DFT results

1. TiTaSTe3 (#156): LDA (remark: doubtful: it includes the strain energy of another functional's geometry) formation energy -0.7 eV atom⁻¹
2. cinnabar (HgS) (#154): B3LYP computed band gap Eg 2.7 eV [experiment: band gap 2.1 eV (red HgS)]
3. Ba3V2O8 (R-3m): HSE12s computed smallest direct gap 5.893 eV [experiment: band gap 3.57 eV (powder, UV-vis diffuse reflectance)]
4. Rb2TaSBr5 (#107), at the lattice parameters of Cs2TaSBr5: PBEsol (remark: doubtful) directionally averaged hole effective mass (harmonic mean) 1.362 m_e